crystal, space group, case, lab value, functional, remark, result
CdGeP2 chalcopyrite, -, -, volume 22.15 Å³/atom (diffraction), LDA, -, V/N 21.8 Å^3/atom
PtScMg, "Cmcm, no. 63", -, -, PET-OMat-S (machine-learned potential), -, ΔHf -0.88 eV per atom
Ga2PdPtTi2, "P-6m2, no. 187", under an applied pressure of 8 GPa, -, PET-MAD-S 1.6 (machine-learned potential), -, V/N 14.4 Å^3/atom
ordered In0.5Ga0.5Se, "P3m1, no. 156", under an applied pressure of 1.5 GPa, -, r2SCAN+D3(BJ), without LO-TO splitting, top zone-centre optical mode 277 cm⁻¹
MnBaN3, "Cmcm, no. 63", -, -, SevenNet-l3i5 (machine-learned potential), -, V/N 15.7 Å^3/atom
Ge3Si2C, "I-4m2, no. 119", -, -, BEEF-vdW, -, minimum optical phonon frequency ω_min at the Γ point (imaginary modes negative) 89.23 cm⁻¹
Au2Mo3V3, "R32, no. 155", -, -, r2SCAN, -, V/N 15.2 Å^3/atom
Sr2BN2Br, "R-3m, no. 166", -, -, BEEF-vdW, -, ΔHf -1.52 eV per atom
ordered BaZn0.5Cd1.5AlSi, "C2, no. 5", -, -, PBEsol, -, V/N 22.9 Å^3/atom
NbWTi2Si4, Pmm2, -, -, HSE06, -, calculated band gap 0.00 eV
ZnFeMn2, "P4/mmm, no. 123", -, -, HISS, doubtful: it relaxed to a cell whose proportions differ from the given one's by over 8%, minimum optical phonon frequency ω_min at the Γ point (imaginary modes negative) 137.7 cm⁻¹
Na2RhO2F, P-3m1, -, -, SevenNet-0 (machine-learned potential), -, bulk modulus B0 91 GPa
Rb2AgRhF6, Fm-3m, -, -, r2SCAN, -, ε(0) 7.5
PdCs2Se2, "Immm, no. 71", -, -, HSE06, -, calculated minimum direct energy gap 2.375 eV; directionally averaged hole effective mass (harmonic mean) 0.922 m_e
In3Y, "I4/mmm, no. 139", -, -, PBEsol, -, DOS near EF (about ±0.2 eV) 0.530 states/eV per atom; mean Fermi speed 7.253 10⁵ m/s; direction-averaged Drude plasma frequency 5.793 eV; ωp (basal plane) 5.622 eV; c-axis unscreened plasma energy 6.122 eV; directionally averaged resistivity–mean free path product 11.37 10⁻¹⁶ Ω m²
SnCu, "P21/m, no. 11", -, -, PBEsol, -, ΔHf -0.01 eV per atom